Calculated properties

Crystal, Symmetry, Theory, Result, experiment
BaSn3, P63/mmc, r2SCAN, formation enthalpy -0.49 eV atom⁻¹, "formation enthalpy -194.6 kJ/mol, or -0.5042 eV/atom"
RbZnSb, P63/mmc, HSE06, calculated bandgap 1.12 eV, -
rock-salt CsBr, Fm-3m, r2SCAN+rVV10, crystal density 3.75 g/cm3; decomposition energy (negative if stable) 42 meV atom⁻¹; cohesive energy 3.15 eV atom⁻¹, "CsBr (Pm-3m): cohesive energy 139.7 kcal/mol; CsBr (cubic, Pm-3m): density 4.44 g/cm³"
CuMg2SbS4, R3m, DD-r2SCANH with spin-orbit coupling, calculated bandgap 1.25 eV, -
Li7Sn3, P21/m, "r2SCAN, from the optical spectrum", Drude plasma frequency 3.30 eV, -
KAlSiTe4, P4/nbm, r2SCAN+rVV10, net magnetization 0.00 μB per atom, -
Lu4ReTe2, I4/mcm, "r2SCAN+rVV10, from the Fermi surface", average Drude plasma frequency 2.39 eV, -
NaH, P63/mmc, r2SCAN, atomic volume 14.0 Å³/atom, NaH (Fm-3m): volume 14.53 Å³/atom (diffraction)